Computed values

1. tetragonal CdCsLiSe₂ (space group I4̄m2, #119): DFT-PBEsol energy of formation -1.06 eV per atom
2. orthorhombic CuRbSe₂Zn (space group Cmme, #67): HISS mean electron mass 0.26 electron masses
3. wurtzite indium phosphide: hybrid DFT (HSE06) (remark: without LO-TO splitting) top optical phonon 336 cm⁻¹ [observed: InP (zincblende, F-43m): highest zone-centre phonon 308.2 cm⁻¹ (4.2 K, quoted from earlier work)]
4. monoclinic P₈SSe₃ (space group Cm, #8): HSE06+D3(BJ) (remark: doubtful: it includes the strain energy of another functional's geometry) energy of mixing from P2Se and P2S in the P21/m structure 0.237 meV/atom